{"compound": "Föppl-structure LiO", "system": "under uniaxial strain of +0.8% in the [11-20] direction", "method": "DFT (PBEsol)", "mean atomic volume [Å³/atom]": 8, "experiment": "unstrained LiO (P63/mmc): volume 8.37 Å³/atom (diffraction)"}
{"compound": "In2Ga3AlN6", "space_group": "P3m1", "method": "GFN1-xTB (tight binding)", "mean atomic volume [Å³/atom]": 14}